Compound & Space group & Case & Functional & Remark & Result & expt. \\
\hline
Pb3BrI5 & P3m1 & - & optB88-vdW & - & volume 43.5 Å³ per atom & - \\
In$_2$GaAs$_3$ & P3m1 & - & GGA-PBE & - & volume 27.7 Å³ per atom & - \\
ordered Sn$_{0.125}$Ge$_{0.75}$Si$_{0.125}$ & P3m1 & uniaxially strained by +1.5% along [0001] & GFN1-xTB (tight binding) & - & volume 25.1 Å³ per atom & - \\
AlInGa6Sb8 & F-43m & at 0.5 GPa & GGA-PBE & - & volume 30.5 Å³ per atom & - \\
Ca$_5$V$_3$O$_{12}$ & P$\bar{1}$ & - & PBE+U & - & net moment 0.05 μB per atom & - \\
lanthanum lutetium oxide (LaLuO$_3$) & P3m1 & (0001)-plane biaxial strain: +2.4% & GW (G0W0@PBE) & doubtful: the result may have an error that comes from the set-up or the analysis & theoretical band gap 5.29 eV & LaLuO3 (Pnma): optical gap 5.6 eV (at an unstated temperature, on a single crystal) \\
PbWO$_5$ & Pm & with the lattice vectors of HfWO$_5$ & GGA-PBEsol & - & mean electron mass 0.50 electron masses & - \\
tellurium (Te) & Pm$\bar{3}$m & at a pressure of 1.5 GPa & LDA+SOC & - & density of states within about 0.2 eV of the Fermi level 0.554 states/eV per atom & - \\
SnGe$_3$Si$_2$N$_8$ & Pm & - & PET-OMat-S (machine-learned potential) & - & energy of formation -0.30 eV per atom & - \\
Ge$_3$Si$_2$C & Imm2 & uniaxially strained by +1.5% along [001] & GFN1-xTB (tight binding) & - & volume 19.2 Å³ per atom & - \\
NaLi$_2$F$_3$ & P2/m & (010)-plane biaxial strain: +0.5% & GGA-PBEsol & - & volume 9.7 Å³ per atom & - \\
2H-tungsten(IV) selenide & - & (0001)-plane biaxial strain: -1% & LDA & - & lowest optical phonon at the zone centre (negative if imaginary) 25.08 cm⁻¹; mean electronic relative permittivity 12.87; long-wavelength refractive index (mean over directions) 3.588 & unstrained WSe2 (P63/mmc): refractive index 4.5 \\
rock-salt mercury(II) sulfide & - & at a pressure of 6 GPa & PBEsol+D3(BJ)+SOC & - & volume 18.5 Å³ per atom & HgS (F-43m) at ambient pressure: volume 25.05 Å³/atom (diffraction) \\
TiMoAl$_6$ & P4/mmm & uniaxially strained by +1% along [001] & GGA-PBE & - & density of states at the Fermi level 0.353 states/eV per atom; energy relative to the unstrained cell 1.075 meV/atom; uniaxial stress, positive in tension 2.272 GPa & - \\
graphite (carbon) & P6$_3$/mmc & sheared by +3.38% between the [1$\bar{1}$00] and [11$\bar{2}$0] axes & rVV10 & - & energy relative to the unstrained cell 13.58 meV/atom; shear stress 14.45 GPa & - \\
PdNi$_2$ & Immm & - & MACE-MPA-0 (machine-learned potential) & without LO-TO splitting & top optical phonon 215 cm⁻¹ & - \\